## GeS36Sc5Ta18 (P312)
r2SCAN+rVV10 results
computed E_gap: 0.00 eV

## KBaLuH6 (potassium barium lutetium hydride) (P-6m2), (20-21) surface plane
r2SCAN+rVV10 results
surface energy σ: 0.59 J/m^2

## Er6MnAl5O18 (erbium manganese aluminum oxide) (P-1)
r2SCAN0 results
remark: 4f levels left out
computed E_gap: 4.39 eV

## ScNi3Cu2 (R3m), (11-20) surface, no spin
r2SCAN results
surface energy σ: 2.06 J/m^2

## AlCa3S8ScSi (P21/m)
HSE06 results
computed minimum vertical gap between the valence and conduction bands: 3.38 eV

## TaMn6Si6 (tantalum manganese silicide) (P6/mmm)
r2SCAN results
maximum local moment m_max: 2.17 μB
magnetization: 0.00 T
absolute spin polarisation at the Fermi level: 0.00 %
FM stabilisation energy against the most favourable competing order: -10 meV per magnetic atom

## Ba6CdCu5Ge4Li5S24Si2 (P1)
HSE06 results
computed minimum vertical gap between the valence and conduction bands: 2.79 eV

## Ta-Fe-Ru compound Ta5FeRu6 (Immm), (123) surface plane
r2SCAN results
r²SCAN adsorption energy of H: -0.96 eV

## Ni-Pd-Hg-Al compound NiPd2Hg2Al2 (Cmmm), (010) surface plane, NSP calculation
r2SCAN results
surface energy σ: 0.58 J/m^2

## YSc(BO3)2 (R-3)
DD-RSH-CAM results
bandgap calculated with the DD-RSH-CAM functional: 8.85 eV

## hafnon (HfO4Si)
r2SCAN results
electronic part of the relative permittivity (ε_el): 3.71
lowest zone-centre optical mode frequency: 144 cm^-1
maximum zone-center phonon frequency with LO-TO splitting: 1110 cm^-1
observed: HfO4Si (phase not stated): electronic permittivity = 3.8

## ZnSn2O5 (zinc tin oxide) (Cmcm)
r2SCAN results
density: 6.08 g/cm³
decomposition energy (negative if stable): 85 meV/atom
atomization energy per atom: 4.50 eV/atom

## H2N8Ni3O24 (P21/c)
r2SCAN+U+rVV10 results
mean atomic volume: 11.0 Å^3/atom

## cubic double perovskite Ba2MgO6W
r2SCAN results
incompressibility: 136 GPa
observed: bulk modulus = 137 GPa (powder, high-pressure equation of state)

## AsPt8Si7Ti8 (F-43m)
PBEsol results
incompressibility: 177 GPa

## Mg-In compound Mg3In4 (R-3), (8-3-52) surface plane
r2SCAN+rVV10 results
surface energy σ: 0.62 J/m^2

## MgRhSb (magnesium rhodium antimonide) (F-43m)
r2SCAN+rVV10 results
elastic shear modulus: 37 GPa
modulus of elasticity in tension: 100 GPa

## Os2Ga5Si (osmium gallium silicide) (P1), NSP calculation
r2SCAN results
enthalpy of formation: -0.23 eV/atom

## HfGe2 (Pmmn), (001) surface
r2SCAN results
surface energy σ: 1.00 J/m^2

## Ir-Hf-In compound Ir2HfIn (Fm-3m)
PBEsol results
magnetic moment: 0.00 μB/atom

## ordered Mg0.6Hg0.4Se (I-4m2)
r2SCAN+rVV10 results
elastic shear modulus: 15 GPa
modulus of elasticity in tension: 41 GPa

## In7MoSb16Sn4Zn4 (P-4)
r2SCAN+rVV10 results
incompressibility: 48 GPa

## LaCuOI2 (P21/m), (013) surface
r2SCAN results
remark: perhaps lowered by a distortion
surface energy σ: 0.35 J/m^2

## CdGeLi2O4 (I-42m), interstitial hydrogen atom (H_i)
the study of a defect in DD-RSH-CAM (with r2SCAN's lattice and size correction) results
interstitial H donor level below the CBM (DD-RSH-CAM): 0.48 eV
defect acceptor level above the VBM (DD-RSH-CAM): 5.29 eV
DD-RSH-CAM depth of the defect's deepest level from the nearer band edge: 0.48 eV
DD-RSH-CAM formation energy of H_i⁺ at the VBM referenced to H2 gas: -3.02 eV